Fe3 Mn1 O10 P2 in C2 / r2SCAN+U / maximum atomic magnetic moment μ_max: 4.18 μ_B / magnetization: 0.00 T / energetic preference for ferromagnetism over the lowest-lying alternative ordering: -87 meV per magnetic atom
Ba2 Ga1 O3 in P-1 / DFT-r2SCAN / maximum atomic magnetic moment μ_max: 0.16 μ_B / magnetization: 0.00 T / energetic preference for ferromagnetism over the lowest-lying alternative ordering: -2 meV per magnetic atom
Cr2 In1 Si1 in P-1 / DFT-r2SCAN / maximum atomic magnetic moment μ_max: 2.99 μ_B / magnetization: 0.00 T / spin polarization ratio at the Fermi energy (absolute value): 0.00 %
Ru4 Si3 V1 in Im-3m / DFT-r2SCAN (remark: the magnetic order is undecided) / maximum atomic magnetic moment μ_max: 1.00 μ_B / magnetization: 0.12 T / spin polarization ratio at the Fermi energy (absolute value): 100 % / energetic preference for ferromagnetism over the lowest-lying alternative ordering: 1 meV per magnetic atom
Ag2 Ir2 O5 in Cmcm / DFT-r2SCAN / maximum atomic magnetic moment μ_max: 0.40 μ_B / magnetization: 0.00 T / energetic preference for ferromagnetism over the lowest-lying alternative ordering: -1 meV per magnetic atom
Cu3 Na1 O12 Ru2 Zn2 in Pn-3 / r2SCAN+U / maximum atomic magnetic moment μ_max: 1.31 μ_B / magnetization: 0.00 T / energetic preference for ferromagnetism over the lowest-lying alternative ordering: -58 meV per magnetic atom
Mn5 Nb2 Ti3 in R-3m / DFT-r2SCAN (remark: the magnetic order is undecided) / maximum atomic magnetic moment μ_max: 2.81 μ_B / magnetization: 0.16 T / spin polarization ratio at the Fermi energy (absolute value): 4 %
Fe1 O4 P1 in P-42c / r2SCAN+U / maximum atomic magnetic moment μ_max: 3.86 μ_B / magnetization: 0.00 T / energetic preference for ferromagnetism over the lowest-lying alternative ordering: -21 meV per magnetic atom; vs experimental value: Fe1 O4 P1 (Pnma): ordered moment = 4.15 μB (for Fe, at 2 K, by neutron diffraction, on a powder)